{"formula": "Pd (palladium)", "case": "biaxially strained by -0.75% in the (111) plane", "xc": "AM05", "mean density of states in a window of roughly ±0.2 eV centred on EF [states/eV per atom]": 2.188, "mean Fermi speed [10⁵ m/s]": 3.019, "strain energy Es [meV per atom]": 1.541, "average in-plane normal stress (+ tensile, − compressive) [GPa]": -2.455}
{"formula": "KBr3 (potassium tribromide)", "sg": "R-3m", "xc": "LDA", "elastic stiffness coefficient c11 [GPa]": 9.86, "elastic stiffness coefficient c12 [GPa]": 11.41, "elastic stiffness coefficient c13 [GPa]": 12.71, "elastic stiffness coefficient c33 [GPa]": 29.67, "elastic stiffness coefficient c44 [GPa]": -0.12}
{"formula": "Ti8Co", "sg": "I4/mmm", "case": "under 12 GPa", "xc": "PBEsol", "volume [Å³ per atom]": 14.2}
{"formula": "Pd5AuCd2", "sg": "I4/mmm", "xc": "HSE06", "remark": "doubtful: it includes the strain energy of another functional's geometry", "formation energy [eV per atom]": -0.38}
{"formula": "Nb6InGa", "sg": "Pm-3", "case": "+2.4% uniaxial strain along [111], other dimensions held", "xc": "v2-sregTM", "remark": "doubtful: the cells may differ in a second way, such as a distortion that only some of them made, so their differences needn't come from the stated change", "mean density of states in a window of roughly ±0.2 eV centred on EF [states/eV per atom]": 1.374}
{"formula": "Rh7Ag", "sg": "Fm-3m", "xc": "BEEF-vdW", "bulk modulus B [GPa]": 206}
{"formula": "RbKBrI", "sg": "P4/mmm", "case": "biaxially strained by +0.8% in the (110) plane", "xc": "r2SCAN", "theoretical energy gap [eV]": 4.66}
{"formula": "Nb6Mo5Ti", "sg": "Immm", "xc": "r2SCAN", "volume [Å³ per atom]": 16.8}
{"formula": "AgAlGeO4", "sg": "I-4", "case": "biaxially strained by -2.4% in the (001) plane", "xc": "HSE06", "theoretical energy gap [eV]": 2.20}
{"formula": "AgAu", "sg": "Pmma", "xc": "r²SCAN-L", "mean density of states in a window of roughly ±0.2 eV centred on EF [states/eV per atom]": 0.303, "mean Fermi speed [10⁵ m/s]": 11.10}
{"formula": "ZrMoWO8", "sg": "Cm", "case": "ε_[010] = +1.5%, uniaxial", "xc": "evGW0@PBEsol", "theoretical Eg^dir [eV]": 5.000}
{"formula": "LuB12 (lutetium dodecaboride)", "sg": "Fm-3m", "xc": "r²SCAN+SOC", "mean density of states in a window of roughly ±0.4 eV centred on EF [states/eV per atom]": 0.070}
{"formula": "Ba2InGaO5", "sg": "Cm", "case": "biaxially strained by -0.5% in the (001) plane", "xc": "r2SCAN", "longest Ga bond length in the first coordination shell [Å]": 2.122, "strain component in the direction normal to (001) [%]": 0.613}
{"formula": "AgCO3", "sg": "R-3c", "case": "biaxially strained by +3% in the (0001) plane", "xc": "r2SCAN", "unit-cell edge length a [Å]": 5.113, "c [Å]": 15.30, "density ρ [g/cm^3]": 4.829, "mean nearest-neighbour (NN) spacing [Å]": 1.496, "shortest Ag–X distance (X in the first shell) [Å]": 2.326, "longest Ag bond length in the first coordination shell [Å]": 2.326}
{"formula": "V2CO", "sg": "P63/mmc", "xc": "r2SCAN", "mean density of states in a window of roughly ±0.2 eV centred on EF [states/eV per atom]": 0.549}
{"formula": "D1a WNi4", "case": "ε_[110] = +2.4%, uniaxial", "xc": "r2SCAN", "c [Å]": 3.471, "density ρ [g/cm^3]": 12.12, "mean nearest-neighbour (NN) spacing [Å]": 2.492, "shortest Ni–X distance (X in the first shell) [Å]": 2.489, "longest Ni bond length in the first coordination shell [Å]": 2.599, "average strain perpendicular to the loading direction [%]": -0.794, "measured": "unstrained WNi4 (body-centred tetragonal, I4/m): a = 5.73, c = 3.55 Å"}
{"formula": "CrRh2Te4", "sg": "C2/m", "case": "biaxially strained by -1% in the (100) plane", "xc": "BEEF-vdW", "mean density of states in a window of roughly ±0.2 eV centred on EF [states/eV per atom]": 0.637, "spin polarization P close to the Fermi level [%]": -5.03, "largest local spin magnetic moment μ_spin [μ_B]": 2.857}
{"formula": "TiNb2Mn3", "sg": "P4/mmm", "xc": "LDA", "remark": "doubtful: the average over energy may be far from the value at the Fermi level itself, and can even change the other way", "mean density of states in a window of roughly ±0.2 eV centred on EF [states/eV per atom]": 0.780}
{"formula": "Sr4MgZn3Ge4", "sg": "Imm2", "xc": "PBEsol", "theoretical energy gap [eV]": 0.00}
{"formula": "FeNiTi2O6", "sg": "R3", "xc": "SCAN+rVV10", "largest local spin magnetic moment μ_spin [μ_B]": 3.680}
{"formula": "ZrS3", "sg": "P21/m", "case": "+4.5% shear strain between [001] and [010]", "xc": "SCAN+rVV10", "harmonic mean of the directional hole effective masses [m₀]": 0.747, "strain energy Es [meV per atom]": 2.392, "shear stress τ [GPa]": 0.704, "measured": "unstrained ZrS3 (P21/m): hole mass = 0.87 m_e (along b, nano-ARPES)"}
{"formula": "Li5Ge", "sg": "R32", "xc": "WC", "remark": "doubtful: it includes the strain energy of another functional's geometry", "formation energy [eV per atom]": -0.21}
{"formula": "NiZnC4N4", "sg": "P42/mcm", "case": "at 3 GPa", "xc": "PBEsol", "theoretical energy gap [eV]": 3.09}
{"formula": "Ca3Nb2O8", "sg": "R-3m", "xc": "optB88-vdW", "theoretical Eg^dir [eV]": 4.328}
{"formula": "CdTiO3 (cadmium titanate)", "sg": "Pnma", "case": "ε_[001] = +1.6%, uniaxial", "xc": "r2SCAN", "conduction-band effective mass [m₀]": 0.88}
{"formula": "MoMnIrGe", "sg": "F-43m", "case": "ε_[001] = +1%, uniaxial", "xc": "LDA", "mean density of states in a window of roughly ±0.2 eV centred on EF [states/eV per atom]": 0.351, "mean Fermi speed [10⁵ m/s]": 3.414, "spin polarization P close to the Fermi level [%]": 31.77, "largest local spin magnetic moment μ_spin [μ_B]": 2.531, "E_MAE (easy axis > 0) [meV per atom]": 0.027, "magneto-crystalline anisotropy energy (MAE) per volume (positive values favour an easy axis) [MJ/m³]": 0.318}
{"formula": "Si2H7N3O2", "sg": "P-1", "xc": "rVV10", "volume [Å³ per atom]": 10.7}
{"formula": "Zn2Cd2S2SeTe", "sg": "Amm2", "xc": "mBJ", "harmonic mean of the directional hole effective masses [m₀]": 0.437}
{"formula": "SrTaNO2", "sg": "Ima2", "case": "-4.5% biaxial strain in the (001) plane, other dimensions held", "xc": "SevenNet-l3i5 (machine-learned potential)", "strain energy Es [meV per atom]": 83.78, "average in-plane normal stress (+ tensile, − compressive) [GPa]": -24.62}
{"formula": "Cr2GaN", "sg": "R3m", "case": "magnetic ordering: ferromagnetic", "xc": "SOGGA", "mean density of states in a window of roughly ±0.4 eV centred on EF [states/eV per atom]": 1.020, "spin polarization P close to the Fermi level [%]": 8.68, "largest local spin magnetic moment μ_spin [μ_B]": 0.284, "measured": "Cr2GaN (P63/mmc): ordered moment = 1.56 μB (for Cr, 6 K, neutron powder diffraction)"}
{"formula": "Ca2Pt2Hg", "sg": "Immm", "case": "lattice parameters set to Ca2Pt2Zn values", "xc": "HISS+SOC", "mean density of states in a window of roughly ±0.2 eV centred on EF [states/eV per atom]": 0.321}
{"formula": "stibnite antimony sulfide", "case": "under +1.5% shear between [001] and [010]", "xc": "r²SCAN+rVV10", "conduction-band effective mass [m₀]": 0.40}